Computed values

r²SCAN+SOC predicts that PtAu3 [Pmmm] has a theoretical band-gap energy of 0.0 eV. hybrid DFT (HSE06) gives the (001) surface of WIr2Al8 [Immm] (16.5 Å film) a theoretical band-gap energy of 0.0 eV. DFT (r2SCAN) gives Ni2 Ru1 W1(100) [I-4m2] (slab thickness = 5.5 Å) a work function Φ of 4.7 eV. SevenNet-0 (machine-learned potential) gives Ag2 Ge1 S2 Te1 [Imm2] a lowest optical phonon frequency at Γ (imaginary shown as negative) of 22.38 1/cm. TASK gives the (001) surface of ZrGe [Pnma] (13.4 Å film) a work function Φ of 3.2 eV. r²SCAN+rVV10+SOC gives the (10-10) surface of Sc3Pd2In3 [P-62m] (19.2 Å film) a work function Φ of 3.7 eV. r²SCAN+rVV10 gives Cr1 Mo2 N4 V1 [P-6m2] an enthalpy of formation of -0.8 eV/atom. MS0 gives a tin dopant on an arsenic site in As2 Sr4 Te1 [I4_1/amd] (1 out of 8) a theoretical maximum gap around the Fermi energy of 0.619 eV and a theoretical HOMO-LUMO gap of 0.000 eV. DFT (LDA) predicts that Cu4CoSnSiS7 [P1] (remark: not the ground state) has a theoretical band-gap energy of 0.0 eV. HISS gives a sheet of 14H-PbI2 [P3m1] (2 layers) a theoretical band-gap energy of 3.4 eV. Measurements on PbI2 (R-3m) find a band gap of 2.98 eV (film, 1 layer, scanning tunnelling spectroscopy). optB86b-vdW predicts that Sn2HgBi2 [P4/mbm] (remark: doubtful: it includes the strain energy of another functional's geometry) has an enthalpy of formation of 0.1 eV/atom. DFT (r2SCAN) gives Cr1 Mn3 V4 [P4/mmm] a density of states N(E) averaged over approximately EF ± 0.2 eV of 0.583 states/eV per atom. DFT (PBEsol) gives a lead dopant on a tin site in ordered Sn0.125Ge0.625Si0.25 [Pmm2] (1 out of 4) a density of states N(E) averaged over approximately EF ± 0.4 eV of 0.047 states/eV per atom. PET-OMat-S+D3(BJ) (machine-learned potential) gives ordered In0.5Al0.5Sb(11-20) [R3m] (slab thickness = 6.7 Å) a surface energy γ of 0.6 J/m2. DFT (PBEsol) predicts that the (100) surface of Sr2CuGaO3S [P4/nmm] (3.8 Å film) has a surface energy γ of 0.9 J/m2. PBEsol+DMFT gives a sheet of NiSeS [R-3m] (2 layers) a theoretical band-gap energy of 0.0 eV.